Computed values

With DFT (PBEsol), we obtain for Si13C in I-4m2 a volume per atom of 18.4 A^3/atom.
With MS-PBEl, we obtain for monoclinic Ba2O2Te in C2/m a volume per atom of 27.1 A^3/atom.
With MACE-MPA-0 (machine-learned potential), we obtain for LaNbO4 in I41/a (+1.6% biaxial strain in the (001) plane) a volume per atom of 14.8 A^3/atom. As measured, unstrained LaNbO4 (C2/c) has a volume of 13.95 Å³/atom (diffraction).
With DFT (r2SCAN), we obtain for In2HfCl2Br4 in C2/m a volume per atom of 31.4 A^3/atom.
With DFT (LDA), we obtain for chalcopyrite copper aluminium diselenide a volume per atom of 20.9 A^3/atom. Measurements on CuAlSe2 (I-42d) find a volume of 21.54 Å³/atom (diffraction).
Calculations on monoclinic In2Ag2MgSr in C2/m with hybrid DFT (HSE06) yield a volume per atom of 25.3 A^3/atom.
Calculations on trigonal Zn3HgS2Te2 in P3m1 with DFT (PBEsol) yield a volume per atom of 24.9 A^3/atom.
Calculations on monoclinic Ta3ZrSiGe3Te4 in Cm with HSE06+D3(BJ) yield a volume per atom of 20.3 A^3/atom.
Calculations on cubic Fe3Ge in Pm-3m (uniaxial strain ε = -2% along [111]) with DFT (PBEsol) yield a volume per atom of 11.4 A^3/atom. When unstrained Fe3Ge (P63/mmc) is measured, the volume is 12.21 Å³/atom (diffraction).
Calculations on LuGaO3 in R-3c with WC yield a volume per atom of 10.9 A^3/atom.
With r2SCAN+rVV10, we obtain for TaZnGa2 in P4/mmm a volume per atom of 15.1 A^3/atom.
With DFT (LDA), we obtain for trigonal AuLiTe2 in P3m1 a volume per atom of 26.7 A^3/atom.
With optB88-vdW, we obtain for trigonal SnIn2GeTe6 in P31m a volume per atom of 34.0 A^3/atom.
Calculations on BaSr2CaO4 in Cmmm with DFT (PBEsol) yield a volume per atom of 16.9 A^3/atom.
Calculations on monoclinic InCu2 in C2/c (biaxially strained by +2.4% in the (010) plane) with DFT (PBEsol) yield a volume per atom of 14.9 A^3/atom.
With HISS, we obtain for tetragonal Ga2AgZr in P4/mmm (under 1.5 GPa) a volume per atom of 17.3 A^3/atom.
Calculations on monoclinic Sn2SrCs2Se2S2 in C2/m with PET-MAD-S 1.6 (machine-learned potential) yield a volume per atom of 33.9 A^3/atom.
With DFT (r2SCAN), we obtain for trigonal AlIn2P2Sb in P3m1 a volume per atom of 26.9 A^3/atom.
Calculations on CuSi2P3 in Imm2 (at 9 GPa) with DFT (r2SCAN) yield a volume per atom of 16.6 A^3/atom.
Calculations on rhombohedral Pb2TeBr2 in R-3m with vdW-DF3-opt2 yield a volume per atom of 34.8 A^3/atom.
Calculations on trigonal Nb2TaSiC4 in P3m1 (under 4.5 GPa) with HSE12s yield a volume per atom of 12.7 A^3/atom.
With DFT (r2SCAN), we obtain for monoclinic MgSrBa2S4 in P2/m a volume per atom of 27.7 A^3/atom.
Calculations on AgHg2BSe4 in I-4 with DFT (LDA) yield a volume per atom of 23.0 A^3/atom.
With PET-OMAD-S (machine-learned potential), we obtain for cubic dicalcium silicide a volume per atom of 29.6 A^3/atom.